Calculated properties

trigonal TaW3Se4Te4 (P3m1, trigonal), Br_Te (site 2 of 4), 1/12 substitution; LDA (remark: doubtful: it includes the strain energy of another functional's geometry); substitution energy E_sub 0.4 eV
2H-TaS2; rev-vdW-DF2; D(E) averaged from about 0.2 eV below to about 0.2 eV above EF 0.755 states/eV per atom
ZrIrNi2Si4 (Pm); PET-OMat-S (machine-learned potential); G_VRH 59.10 GPa; Young's modulus E in the Hill approximation 157.0 GPa; highest phonon frequency at q = 0 for the cell used in the calculation 433.2 1/cm; ν_VRH 0.328; polycrystalline longitudinal elastic wave velocity vl 5.569 km s⁻¹; vt (polycrystal) 2.817 km s⁻¹
Na2Se (I4/mmm); PBE; G_VRH 15.04 GPa; Young's modulus E in the Hill approximation 37.35 GPa; elastic constant C11 43.89 GPa; elastic constant C12 13.99 GPa; elastic constant C44 14.68 GPa
monoclinic Bi2Sb2Se3Te2S (Cm, monoclinic); PBE+D3(BJ); average volume per atom 28 A^3/atom
(11-20) trigonal ordered Mg0.5Cd0.5Se surface (P3m1, trigonal), 4.3 Å thick; HSE06@PBE; theoretical lowest direct band-gap energy E_dir 3.425 eV
(100) tetragonal ordered Hf0.5Zr0.5O2 surface (I-4m2, tetragonal), 6.0 Å thick; vdW-DF-C09 (remark: doubtful: it includes the strain energy of another functional's geometry); specific surface energy 1.2 J/m2
cristobalite-type BPO4 (I-4), neutral B-on-P antisite, 30-atom cell; PBEsol+D3; total magnetic moment per cell 2 μB; largest on-site spin moment 0.426 μB
trigonal ordered In0.5Al0.5N (P3m1, trigonal); PBEsol; theoretical largest spacing between adjacent energy levels near the Fermi level 0.590 eV; theoretical highest occupied to lowest unoccupied eigenvalue gap 0.590 eV; vs experimental value: In0.5Al0.5N (alloy, wurtzite, P63mc): optical gap = 2.56 eV (film, sputtered on sapphire, degenerate n-type 10^20-10^21 cm-3, Burstein-Moss shifted)
delafossite AgInO2, Pb_Ag, 1/7 substitution; PET-MAD-S 1.6 (machine-learned potential); substitution energy E_sub -0.4 eV
hexagonal MoSeTe (P63mc, hexagonal); rev-vdW-DF2; CBM effective mass 0.52 m_e
(010) monoclinic InGa2Al3As6 surface (Cm, monoclinic), 6.1 Å thick; WC; theoretical VBM–CBM gap 0.3 eV
TaN, (11-20) film, about 9 Å thick, with W for the outermost Ta; RPBE; electron work function 4.6 eV
stannite CuZn2InSe4, V_Zn⁰, 32-site supercell; PBEsol; mean outward displacement of first-shell atoms from the defect site -0.159 Å; largest displacement of a host atom 0.167 Å
Ba2MgInSiGe (Cm); PET-MAD-S 1.6 (machine-learned potential); G_VRH 28.63 GPa; Young's modulus E in the Hill approximation 68.96 GPa; highest phonon frequency at q = 0 for the cell used in the calculation 343.3 1/cm; Ba2MgInGe2–Ba2MgInSi2 mixing energy (Pmm2 endmembers as reference) -0.052 meV atom⁻¹
nitratine (NaNO3) (R-3c, rhombohedral); PBEsol; average volume per atom 12 A^3/atom; vs experimental value: volume = 12.69 Å³/atom (diffraction)
cubic KNaSe (F-43m, cubic), Sr_K, dopant: Sr, 25%; RPBE (remark: doubtful); total magnetic moment per cell 0.481 μB; largest on-site spin moment 0.145 μB
monoclinic W3MoGe3Si5 (Cm, monoclinic), Zn_Ge (next to 1 Ge, 4 Si and 5 W), dopant: Zn, 16.7%; PBEsol; D(E) averaged from about 0.4 eV below to about 0.4 eV above EF 0.266 states/eV per atom
trigonal Co2NiSi6 (P-3m1, trigonal), Co_Ni⁰, relative to the pure elements, supercell of 36 atoms; PET-OMat-S (machine-learned potential); ΔEf -0.2 eV
Lu4S5O (C2); PBEsol; ΔEf -2.2 eV per atom
(11-20) trigonal ordered Cd0.5Zn0.5O surface (P3m1, trigonal), 5.2 Å thick; PBE+D3(BJ); theoretical lowest direct band-gap energy E_dir 1.126 eV
C15 CaPt2, In_Pt, 1/16 substitution; PBE; D(E) averaged from about 0.4 eV below to about 0.4 eV above EF 0.551 states/eV per atom
Heusler NbNi2Al, Zr_Nb, 1/8 substitution; PBEsol; substitution energy E_sub -0.7 eV
tetragonal ordered Mg0.5Zn0.5O (P-4m2, tetragonal); PBEsol; G_VRH 42.42 GPa; Young's modulus E in the Hill approximation 114.9 GPa; ZnO–MgO mixing energy (F-43m endmembers as reference) -12.91 meV atom⁻¹